Q: What does PBEsol give for Ga<sub>2</sub>BiSb (P-4m2)?
A: The bulk modulus is 46 GPa.

Q: What does SOGGA give for ScHfRuNi (F-43m)?
A: The density of states within about 0.2 eV of the Fermi level is 0.673 states/eV per atom and the mean Fermi velocity is 4.491 10⁵ m/s.

Q: What does LDA (VWN) give for YScGe<sub>2</sub> (Pm)?
A: The calculated band gap is 0.00 eV.

Task: estimate the PET-OMat-S (machine-learned potential) result for Ba<sub>2</sub>AgCuAl<sub>6</sub> (R-3m).
Answer: formation energy -0.14 eV per atom

Task: estimate the vdW-DF-cx result for BN (Fmm2) (remark: doubtful: it includes the strain energy of another functional's geometry).
Answer: energy relative to the P63/mmc structure 1.91 meV/atom

Q: What does PBEsol+D3(BJ) give for Na<sub>2</sub>HgTe<sub>2</sub> (I4/mmm) (remark: doubtful)?
A: The hole mass (harmonic mean over directions) is 0.643 m_e.

Q: What does PBEsol+SOC give for Mo<sub>2</sub>N (R-3m) (under 8 GPa)?
A: The density of states within about 0.2 eV of the Fermi level is 0.558 states/eV per atom and the mean Fermi velocity is 4.130 10⁵ m/s.

Q: What does r2SCAN give for In<sub>3</sub>BN<sub>3</sub>P (P3m1)?
A: The volume is 14.8 Å³ per atom.

Q: What does HSE06 give for Ra<sub>4</sub>Sr<sub>2</sub>Se<sub>3</sub>S<sub>3</sub> (C2)?
A: The calculated band gap is 3.09 eV.

Task: estimate the HSE12s+SOC result for LaZrCo2Si2 (P-3m1) (-2% biaxial strain in the (0001) plane).
Answer: calculated band gap 0.00 eV

Q: What does MS-PBEl give for L12 AuPd<sub>3</sub>?
A: The volume is 15.3 Å³ per atom.

Q: What does r2SCAN+rVV10 give for ZrTi<sub>2</sub>S<sub>5</sub>Se (Cm)?
A: The mean distance from the Ti site to its 6 nearest neighbours is 2.449 Å.

Task: estimate the r2SCAN result for ZrGeO<sub>4</sub> (Cmmm) ((001) plane strained biaxially by -0.75%).
Answer: volume 11.0 Å³ per atom
Measurements on unstrained ZrGeO4 (I41/a) find a volume of 10.41 Å³/atom (diffraction).

Task: estimate the SevenNet-l3i5 (machine-learned potential) result for ZrNbAs<sub>2</sub> (P6<sub>3</sub>mc).
Answer: volume 19.3 Å³ per atom

Task: estimate the CAM-B3LYP result for hexagonal diamond Si (P63/mmc) (-1% biaxial strain in the (11-20) plane).
Answer: calculated band gap 3.52 eV
As measured, unstrained Si (4-layer polytype, P63/mmc) has a band gap of 1.2 eV (optical transmission).

Q: What does r2SCAN+rVV10 give for V5Pd (Cmmm) (-2.25% uniaxial strain along [001], other dimensions held)?
A: The density of states within about 0.2 eV of the Fermi level is 0.808 states/eV per atom, the energy relative to the unstrained cell is 6.896 meV/atom and the uniaxial stress, positive in tension is -7.599 GPa.

Task: estimate the r2SCAN result for LaAgMgGa4 (P4/mmm).
Answer: volume 21.3 Å³ per atom

Task: estimate the PBEsol result for ZrTiO<sub>2</sub> (P321).
Answer: density of states within about 0.4 eV of the Fermi level 0.218 states/eV per atom, shear modulus (Hill average) 127.4 GPa, Young's modulus (Hill average) 320.9 GPa, highest zone-centre vibration of the computed cell 597.1 cm⁻¹, energy of mixing from TiO and ZrO in the P-62m structure 42.04 meV/atom and Poisson's ratio (Hill average) 0.260

Q: What does r2SCAN give for LuGeS (P4/nmm)?
A: The formation energy is -1.45 eV per atom.

Q: What does PBEsol+SOC give for ε-Fe<sub>3</sub>N?
A: The magnetic moment is 1.53 μB per atom.
Experiment gives it a saturation moment per atom of 1.49 μB (ε, 298 K).

Task: estimate the PBEsol result for NaBiZr<sub>2</sub>O<sub>6</sub> (R3).
Answer: elastic constant C13 66.54 GPa, elastic constant C33 162.5 GPa, elastic constant C44 60.97 GPa, Poisson's ratio (Hill average) 0.272, longitudinal speed of sound in a polycrystal 5.603 km/s and transverse speed of sound in a polycrystal 3.134 km/s

Task: estimate the PET-OMat-S (machine-learned potential) result for PbSnSSe (R3m) (remark: without LO-TO splitting).
Answer: highest zone-center phonon 216 cm⁻¹

Task: estimate the r2SCAN result for Mg<sub>2</sub>Zn<sub>3</sub>Se<sub>4</sub>Te (Imm2) (under 8 GPa).
Answer: lowest optical phonon at the zone centre (negative if imaginary) 31.89 cm⁻¹, mean electronic relative permittivity 5.684 and long-wavelength refractive index (mean over directions) 2.384

Q: What does PET-OMat-S (machine-learned potential) give for PbSn<sub>5</sub>Se<sub>6</sub> (C2/m) (under +3.6% shear between [001] and [010]) (remark: without LO-TO splitting)?
A: The highest zone-center phonon is 137 cm⁻¹.

Q: What does HSE06 give for AlGa<sub>3</sub>GeSb<sub>2</sub>Te (Cm)?
A: The volume is 28.0 Å³ per atom.

Task: estimate the HSE06 result for Zn4SnSiO8 (F-43m).
Answer: calculated smallest direct gap 3.302 eV

Task: estimate the r2SCAN result for CsInRuH<sub>6</sub> (P312).
Answer: static dielectric constant 11.8

Task: estimate the PBEsol result for KLa<sub>2</sub>TaS<sub>4</sub>O<sub>2</sub> (P-1).
Answer: bulk modulus 50 GPa

Task: estimate the r2SCAN result for SrAu<sub>2</sub>PdGe (Imm2).
Answer: electron-phonon coupling constant λ 0.706 and electrons' mean free path at 300 K 4.869 nm

Task: estimate the rev-vdW-DF2 result for ZnGeTe<sub>2</sub> (P3m1).
Answer: calculated band gap 0.96 eV

Q: What does LDA give for La<sub>2</sub>Cu (R-3m)?
A: The density of states within about 0.2 eV of the Fermi level is 1.431 states/eV per atom and the mean Fermi velocity is 2.970 10⁵ m/s.

Q: What does HSE06 give for Mg<sub>3</sub>GaO (Pm-3m)?
A: The calculated band gap is 0.00 eV.